Calculated properties

Formula  Symmetry  Case  Method  Remark  Result  observed
CmCoH₆  No. 166  -  DFT (r2SCAN)  -  V_zz at the Co nucleus -1.36 ×10²¹ V/m²; (V_xx − V_yy)/V_zz at the Co site 0.00; modulus of the cobalt nuclear quadrupole coupling e²Qq/h 13.8 MHz; highest zero-field quadrupole resonance frequency of the Co nuclei 2.96 MHz; V_zz at the H nucleus 1.08 ×10²¹ V/m²; (V_xx − V_yy)/V_zz at the H site 0.37  -
Cs2CdZrS4  Fddd  -  r2SCAN+rVV10  -  electron effective mass along [100] 0.36 m_e; effective electron mass in the b direction 0.47 m_e; electron effective mass along c 0.67 m_e  -
BiCrTaO₆  No. 35  -  hybrid DFT (HSE06)  -  calculated band-gap energy 0.84 eV  -
CaNi₅Sn  No. 62  -  DFT (r2SCAN)  -  magnetization M 0.21 μB/atom  -
Zr₄CuInC₂  No. 187  -  DFT (r2SCAN)  -  Zr 4d partial density of states at the Fermi level per eV per Zr atom 0.83; Cu 3d partial density of states at the Fermi level per eV per Cu atom 0.14; In 5s partial density of states at the Fermi level per eV per In atom 0.030; In 5p partial density of states at the Fermi level per eV per In atom 0.20; C 2p partial density of states at the Fermi level per eV per C atom 0.12  -
RbCO₃  No. 15  -  DFT (r2SCAN)  -  energy offset between the first and second valence bands 0.00 eV  -
TlNiUTe₃  No. 63  -  r2SCAN+rVV10  -  Ni spin moment magnitude (with SOC) 0.71 μB; U spin moment magnitude (with SOC) 1.98 μB  -
ScAu₈Zn₄  No. 139  -  DFT (r2SCAN)  -  average partial charge on scandium by Bader partitioning 1.76 e; average partial charge on gold by Bader partitioning -0.51 e; average partial charge on zinc by Bader partitioning 0.58 e  -
La₂TiRh₄Sb₃  No. 115  -  DFT (r2SCAN)  -  average Bader volume of La 22.2 Å3; average Bader volume of Ti 12.1 Å3; average Bader volume of Rh 21.8 Å3; average Bader volume of Sb 22.5 Å3  -
ZrNbC₂  No. 166  -  DFT (r2SCAN)  -  11 component of the elastic stiffness tensor in Voigt notation 526 GPa; 12 component of the elastic stiffness tensor in Voigt notation 133 GPa; 13 component of the elastic stiffness tensor in Voigt notation 154 GPa; 33 component of the elastic stiffness tensor in Voigt notation 511 GPa; 44 component of the elastic stiffness tensor in Voigt notation 213 GPa; 14 component of the elastic stiffness tensor in Voigt notation 25.6 GPa  -
C₆H₈Cl₂N₄S₂  No. 14  -  r2SCAN+rVV10  -  atomic volume 11.4 A^3/atom  volume 12.05 Å³/atom (298 K, diffraction)
Zr4MnPd  P4/mcc  -  DFT (r2SCAN)  -  density of states at the Fermi level 0.91 per eV per atom  -
KNbV2O8  Pnma  -  r2SCAN shifted to the HSE06 gap  -  refractive index in the long-wavelength limit 2.05; electronic contribution to the dielectric constant 4.22; refractive index n (λ = 589 nm) 2.14; long-wavelength birefringence 0.036; birefringence (λ = 589 nm) 0.032; Abbe value 18  -
Sc3Pd2CuAl3  P-62m  -  DFT (r2SCAN)  -  ε″ (interband, 3 eV) 12; ε″ (interband, 5 eV) 8.5  -
Mg3ZnGa  P1  -  DFT (r2SCAN)  -  worst-axis ρ_0λ 20.0 ×10⁻¹⁶ Ω m²  -
Zr₅C₃N₂  No. 166  -  DFT (r2SCAN)  -  shear modulus 181 GPa; Young's modulus 435 GPa; Poisson's ratio ν 0.20; D_calc 6.81 g/cm3; bulk modulus −V(∂P/∂V) 243 GPa; universal elastic anisotropy (A_U) 0.01  -
BaMn₂O₄  No. 11  -  r2SCAN+U  -  average partial charge on barium by Bader partitioning 1.59 e; average partial charge on manganese by Bader partitioning 1.78 e; average partial charge on oxygen by Bader partitioning -1.28 e  -
Ni4Ga3Al  R3  -  DFT (r2SCAN)  -  worst-axis ρ_0λ 20.6 ×10⁻¹⁶ Ω m²  -
ThCr₄Al₈  No. 139  -  DFT (r2SCAN)  -  Th 6d partial density of states at the Fermi level per eV per Th atom 0.61; Th 5f partial density of states at the Fermi level per eV per Th atom 0.20; Cr 3d partial density of states at the Fermi level per eV per Cr atom 0.48; Al 3p partial density of states at the Fermi level per eV per Al atom 0.15  -
CeAg₂UO₂Se₂  No. 99  -  DFT (r2SCAN)  -  magnetization M 0.49 μB/atom  -
cubic Cu₂O(SeO₃)  -  -  DFT (r2SCAN)  -  11 component of the elastic stiffness tensor in Voigt notation 99.1 GPa; 12 component of the elastic stiffness tensor in Voigt notation 51.0 GPa; 44 component of the elastic stiffness tensor in Voigt notation 28.5 GPa  -
Sc6IrGa5  Cmmm  193Ir Mössbauer spectrum  DFT (r2SCAN)  -  chemical isomer shift of Ir relative to iridium metal 1.38 mm/s  -
Zr₂Se  No. 129  -  DFT (r2SCAN)  -  Zr 4d electron count per atom (filled states) 3.1; mean energy of the filled zirconium 4d states measured from the Fermi level -1.75 eV; Se 4p electron count per atom (filled states) 4.5; mean energy of the filled selenium 4p states measured from the Fermi level -4.80 eV  -
MgRuIrSb  No. 216  -  DFT (r2SCAN)  metallic, and in good metals electrons carry most of the heat  Pugh's ratio B/G 2.01; P-wave velocity V_P 5.14 km/s; transverse wave speed c_T 2.81 km/s; average sound velocity 3.13 km/s; Debye temperature 374 K; minimal lattice thermal conductivity (k_min) 0.96 W m-1 K-1  -